Calculated properties

crystal, space group, system, functional, volume [Å³ per atom], experimental value
Ti₃Rh₂NiGaAl₂, No. 38, -, SevenNet-0 (machine-learned potential), 15, -
TiNiC, No. 189, -, GGA-PBEsol, 9, -
Ta₂Nb₃HfC₆, No. 156, -, GGA-PBEsol, 11, -
In4PSb3, R3m, -1.5% biaxial strain in the (0001) plane, r2SCAN+SOC, 32, -
rock-salt CaTe, No. 225, -, PET-OMat-S (machine-learned potential), 33, volume = 31.93 Å³/atom (diffraction)
Hf₂ZrPb₃, No. 65, -, r²SCAN, 24, -
NbMo₃Ru₄, No. 187, -, HISS, 14, -
ZrTa₂Al₄, No. 139, -, AM05, 17, -
Mn₂AlB₂ MAB phase, -, +1% axial strain in the [100] direction, HSE06, 9, unstrained Mn2AlB2 (Cmmm): volume = 9.35 Å³/atom (diffraction)
Ta2HfSiC4, P3m1, -, HSE06, 14, -
InAl₂GaAsBi₃, No. 6, at 2 gigapascals, HSE06, 30, -
A15 V₃Ir, No. 223, +1.2% isotropic strain within the (111) plane, PET-OMAD-S (machine-learned potential), 13, unstrained V3Ir (Pm-3n): volume = 13.70 Å³/atom (diffraction)
Ba₂LaTaO₆, No. 148, +0.8% axial strain in the [11̄00] direction, r²SCAN, 16, -
ordered Cd₀.₅Mg₀.₅S₀.₂₅Te₀.₂₅Se₀.₅, No. 38, -, PET-MAD-S 1.6 (machine-learned potential), 28, -
Y₂ScAu₃O₆, No. 12, -, r²SCAN, 16, -
ilmenite-type ZnTiO₃, No. 148, -, GGA-PBEsol, 10, -
Mg2NiO3, Immm, -1.5% uniaxial strain along [100], PBEsol+U, 9, -
ordered Ca₂SnTe₀.₅Se₂.₅, No. 12, -, r²SCAN, 28, -
MgBe₂F₆, No. 162, -, GGA-PBEsol, 9, -
layered antiperovskite Li₇O₂Br₃, No. 139, -, r²SCAN, 14, volume = 14.66 Å³/atom (diffraction)
HfGa₅, No. 65, -, GGA-PBEsol, 17, -
TaNiCo₃Cu, No. 160, -, EAM (force field), 12, -
ZnGa2Se4, P-42m, -, AM05, 24, -
TaPd2, Immm, -0.75% biaxial strain in the (100) plane, r2SCAN+rVV10, 15, unstrained TaPd2 (Immm): volume = 15.36 Å³/atom (diffraction)